At the HSE06 hybrid DFT level, the (100) surface plane of VNiSi (vanadium nickel silicide) (Pnma, No. 62) (11.8 Å thick layer) shows a DOS near EF (about ±0.2 eV) of 0.614 states/eV per atom.
According to DFT-LDA, Sn2SSe3 (P3m1) has a computed maximum gap around the Fermi energy of 0.568 eV and a computed occupied-unoccupied gap of 0.568 eV.
According to GGA-PBEsol, substitutional Ag on the Rh site in Mn-Rh-Pt compound MnRhPt6 (I4/mmm, No. 139) (1/4 substitution) has a lattice constant a of 5.503 angstrom, a unit cell dimension c of 7.768 angstrom, a doped-site bond distance d_avg, averaged over the 12 nearest neighbours of 2.777 angstrom and a relative variation of the volume per atom of 0.622 %.
At the GGA-PBEsol level, neutral antisite Al on the As sublattice (next to 1 Al and 3 In) in In3GaAl2As6 (indium gallium aluminum arsenide) (Cm, No. 8) (36-atom simulation cell, with respect to the elemental phases) shows an energy of formation of 2.70 eV.
At the HISS level, the Nb-Rh compound Nb15Rh (Pm-3m, No. 221) shows a DOS near EF (about ±0.4 eV) of 0.961 states/eV per atom.
At the HSE06 hybrid DFT level, Ca2MnTaO6 (calcium manganese tantalum oxide) (P2_1/m, No. 11) (remark: doubtful) shows a computed maximum gap around the Fermi energy of 1.774 eV.
At the r2SCAN meta-GGA level, SrNi2As2O8 (R-3) shows a lattice constant a of 4.924 angstrom and a unit cell dimension c of 22.36 angstrom.
Measurements on undoped PbCsCO3F (P-6m2) find an optical gap of 4.15 eV (at an unstated temperature, by UV-visible diffuse reflectance). At the vdW-DF3-opt2 level, substitutional Tl on the Pb site in PbCsCO3F (P-6m2, No. 187) (1/6 substitution) (remark: doubtful: the cell's symmetry or starting geometry may have kept it from a lower structure) shows a computed maximum gap around the Fermi energy of 2.845 eV and a computed occupied-unoccupied gap of 0.000 eV.
According to r2SCAN meta-GGA, neutral antisite Sn on the Sr sublattice in Sr-Mg-Sn compound Sr2Mg6Sn3 (P31m, No. 157) (simulation box of 33 atoms) has an average outward displacement of the defect's nearest neighbors of -0.013 angstrom and a largest atomic shift in the host crystal of 0.159 angstrom.
According to HSE06+D3(BJ), In15FeSe16 (indium iron selenide) (P3m1, No. 156) has a computed maximum gap around the Fermi energy of 0.475 eV, a computed occupied-unoccupied gap of 0.475 eV and a largest local magnetic moment (spin contribution) of 3.729 μ_B.
According to BEEF-vdW, a neutral interstitial H atom in Ta2NbMoB4 (tantalum niobium molybdenum boride) (Amm2, No. 38) (24-atom simulation cell, with respect to the elemental phases) (remark: doubtful: it includes the strain energy of another functional's geometry) has an energy of formation of 1.10 eV.
According to GGA-PBEsol, neutral antisite Te on the Se sublattice (site 1 of 4) in Cd6SSe4Te (Cm, No. 8) (36-atom simulation cell, with respect to the elemental phases) has an energy of formation of 0.51 eV.
At the HISS level, substitutional B on the N site in ordered Sc1.5Al0.5N (P6_3/mmc, No. 194) (1/16 substitution) shows a DOS near EF (about ±0.4 eV) of 0.241 states/eV per atom.
According to HSE06 hybrid DFT, a neutral vacancy on the Si sublattice (site 11 of 12) in ordered Ge0.25Si0.75 (Pm, No. 6) (simulation box of 32 atoms) (remark: doubtful) has a total magnetic moment per cell of 0.250 μ_B and a largest local magnetic moment (spin contribution) of 0.071 μ_B.
According to vdW-DF, substitutional P on the vanadium site in rutile vanadium(IV) oxide (P4_2/mnm, No. 136) (1/8 substitution) (remark: doubtful: it includes the strain energy of another functional's geometry) has a substitutional energy of 3.18 eV.
At the HSE06 hybrid DFT level, the (010) surface plane of Pd-Au-Ag compound Pd5Au4Ag2 (P-1, No. 2) (14.5 Å thick layer) shows a work function of 5.01 eV.
According to HSE12s, a (110) film of ordered W0.5Mo0.5Pt2 (≈8 Å thick, Mo → V substitution at the outermost Mo sites) has a DOS near EF (about ±0.2 eV) of 0.591 states/eV per atom.
According to mBEEF, the Ca-Pt-Au compound Ca4PtAu (P4/mmm, No. 123) has a DOS near EF (about ±0.2 eV) of 0.419 states/eV per atom.
At the DFT-LDA level, Sc2GeSe (R-3m, No. 166) shows a DOS near EF (about ±0.2 eV) of 0.250 states/eV per atom and a ⟨vF⟩ of 5.039 10⁵ m/s.
According to r2SCAN+D3(BJ)-ATM, the (001) surface of ZrNbSn (I4/mmm) (15.4 Å film) has a work function of 3.51 eV.
At the r2SCAN meta-GGA level, ordered Zr1.5Ti0.5MoN3 (C2/m, No. 12) shows a lattice constant a of 15.75 angstrom, a cell length b of 3.053 angstrom, a unit cell dimension c of 5.639 angstrom, a volumetric mass density of 7.318 g/cm^3, a ⟨dNN⟩ of 2.180 angstrom and an interaxial angle β in the conventional cell of 90.19 degrees.
According to SOGGA, the Ti-Nb compound TiNb (P4/mmm, No. 123) has a formation energy per atom of 0.08 eV/atom.
According to HSE06 hybrid DFT, the Au-Ag-In compound Au6Ag2In (C2/m, No. 12) (remark: doubtful: it includes the strain energy of another functional's geometry) has a formation energy per atom of -0.09 eV/atom.
At the HSEsol level, a neutral Sn-on-Br antisite in La5Sn3Br (P63/mcm) (36-atom cell) shows a DOS near EF (about ±0.4 eV) of 0.641 states/eV per atom.
According to HISS, ordered Cs0.6Li0.4Br (Imm2, No. 44) has a computed maximum gap around the Fermi energy of 5.955 eV and a computed occupied-unoccupied gap of 5.955 eV.
At the HSE12s level, a neutral interstitial C atom in Sr2NiCuAs2 (strontium nickel copper arsenide) (P-6m2, No. 187) (simulation box of 24 atoms) (remark: doubtful) shows a DOS near EF (about ±0.4 eV) of 0.194 states/eV per atom.
According to GGA-PBEsol, substitutional Cu on the Ni site in C1b MnNiSb (1/8 substitution) has a lattice constant a of 5.846 angstrom, a doped-site bond distance d_avg, averaged over the 8 nearest neighbours of 2.573 angstrom and a relative variation of the volume per atom of 1.329 %.
According to RPA@r2SCAN, the V-Mn-Mo compound V4MnMo3 (Im-3m, No. 229) has a ΔH_mix relative to VMo (Pm-3m) and VMn (Pm-3m) of 32.20 meV/atom.
At the GGA-PBEsol level, neutral antisite Ti on the Mo sublattice in MoTi5C4Si2 (P3m1, No. 156) (simulation box of 48 atoms) shows a DOS near EF (about ±0.4 eV) of 0.324 states/eV per atom.
According to r2SCAN meta-GGA, substitutional Sb on the Mo site in scheelite-type barium molybdate(VI) (I4_1/a, No. 88) (1/8 substitution) has a total magnetic moment per cell of 1 μ_B and a largest local magnetic moment (spin contribution) of 0.189 μ_B.
According to vdW-DF-C09, the (010) surface plane of Ba2CaAg2S4 (barium calcium silver sulfide) (C2/m, No. 12) (6.1 Å thick layer) has a CBM depth below vacuum of 2.85 eV.
According to TASK, a sheet of ordered ZrS1.75Se0.25 (Cm, No. 8) (thickness 1 layer) has a CBM depth below vacuum of 4.94 eV.